Computed values

We ran HSE06 hybrid DFT on Zr3P4 (I-43d) and found that its calculated bandgap is 0.0 eV.
When Au1 Eu1 F1 Te1 (P4/nmm) is calculated with vdW-DF2 (remark: doubtful: it relaxed to a cell whose proportions differ from the given one's by over 8%), the DOS near EF (about ±0.2 eV) is 2.606 states/eV per atom, the DOS spin polarization near EF is 96.47 % and the maximum site-projected spin moment is 6.579 μB.
When As4 O7 Se1 (P-1) is calculated with HSE06+D3(BJ), the calculated smallest valence-to-conduction band gap at the same k-point is 3.315 eV.
When Fe9 O10 (P-1) is calculated with MACE-MPA-0 (machine-learned potential) (remark: not the ground state), the atomic volume is 11 Å^3/atom.
When γ-GaSe (+0.8% uniaxial deformation along [1-100]) is calculated with SOGGA, the calculated bandgap is 0.8 eV. As measured, unstrained GaSe (R3m) has a band gap of 2.0 eV.
When MgZnO2 (Cm) (-1.6% biaxial strain in the (001) plane) is calculated with GGA-PBEsol, the calculated bandgap is 1.8 eV. Experimentally, Mg0.5Zn0.5O (alloy) has a band gap of 4.5 eV (film).
When Hf3In2 (R-3m) (at 0.5 GPa) is calculated with r2SCAN meta-GGA, the R at 589 nm is 50.40 %, the refractive index n (λ = 589 nm) is 3.461, the optical constant k at λ = 589 nm is 2.830, the refractive index n (λ = 193 nm) is 1.392 and the optical constant k at λ = 193 nm is 2.264.
We ran GGA-PBEsol on semseyite (Pb9Sb8S21) and found that its lowest ω_opt(Γ) (< 0 if imaginary) is 11.27 1/cm.
When Cd4 Mg2 Se1 Te5 (Cm) is calculated with r2SCAN meta-GGA, the E_form is -0.8 eV atom⁻¹.
When Pb3HgSe2Te2 (Amm2) is calculated with r2SCAN meta-GGA, the calculated smallest valence-to-conduction band gap at the same k-point is 0.521 eV.
When ZrPd2Al (P63/mmc) is calculated with PET-OMAD-S (machine-learned potential), the lowest ω_opt(Γ) (< 0 if imaginary) is 81.55 1/cm.
When Al1 Re8 Ti3 (P3m1) ((0001) in-plane biaxial strain of -1.5%) is calculated with r2SCAN meta-GGA, the lattice parameter along the a axis is 5.071 Å, the cell length c is 8.500 Å, the density ρ is 14.57 g/cc, the mean nearest-neighbour (NN) spacing is 2.646 Å, the shortest bond length from Al to its first coordination sphere is 2.975 Å and the longest Al–neighbour distance in the first coordination sphere is 3.108 Å.
When Li2 Mo1 Te4 (I-42m) (at 2 gigapascals) is calculated with PBEsol+DMFT, the largest long-lived d-shell local moment in the paramagnetic state is 0.083 μB and the maximum instantaneous local moment of a d shell is 1.780 μB.
When Co4 Rh5 Zn1 (P4/mmm) is calculated with PBEsol+DMFT, the largest long-lived d-shell local moment in the paramagnetic state is 0.853 μB, the maximum instantaneous local moment of a d shell is 1.697 μB and the mass enhancement m*/m is 1.966.
When Ta3W2Nb3 (Imm2) is calculated with r2SCAN meta-GGA, the lattice parameter along the a axis is 3.251 Å, the cell length b is 4.650 Å, the cell length c is 18.44 Å, the density ρ is 14.17 g/cc, the mean nearest-neighbour (NN) spacing is 2.794 Å and the shortest bond length from Ta to its first coordination sphere is 2.819 Å.
We ran vdW-DF-C09 on Pb2S3 (R-3) and found that its atomic volume is 27 Å^3/atom.
When BaMgZnBi2 (Cmc21) is calculated with MACE-MPA-0 (machine-learned potential) (remark: without LO-TO splitting), the highest Γ-point phonon frequency is 188 1/cm.
When Co1 Ir1 Ni1 Si6 (Imm2) is calculated with r2SCAN meta-GGA, the atomic volume is 13 Å^3/atom.
When ordered Mo0.5W2.5Ir2Ni (Cm) ((001) in-plane biaxial strain of -2.4%) is calculated with HSE06 hybrid DFT, the DOS near EF (about ±0.4 eV) is 0.560 states/eV per atom.
When Ge1 Pt1 Ta1 (P2_1/m) is calculated with MS-PBEl, the E_form is -0.4 eV atom⁻¹.
We ran r2SCAN meta-GGA on Hf2CAs (P63/mmc) (-1% biaxial strain in the (0001) plane) and found that its DOS near EF (about ±0.2 eV) is 0.450 states/eV per atom, its strain energy Es is 3.282 meV/atom and its direction-averaged in-plane stress σip (positive for tension) is -3.282 GPa.
When C10H6N2O4 (P-1) (at 3 gigapascals) is calculated with PET-OMat-S+D3(BJ) (machine-learned potential), the atomic volume is 9 Å^3/atom. In experiments on C10H6N2O4 (P-1) at ambient pressure, the volume is 10.78 Å³/atom (diffraction).
When Al2 Cu1 Mn1 Pt2 Ti2 (P-4m2) is calculated with HSEsol, the DOS near EF (about ±0.2 eV) is 0.112 states/eV per atom.
We ran r2SCAN meta-GGA on Ca1 P1 Pd2 Si1 (I4mm) and found that its DOS near EF (about ±0.2 eV) is 0.414 states/eV per atom.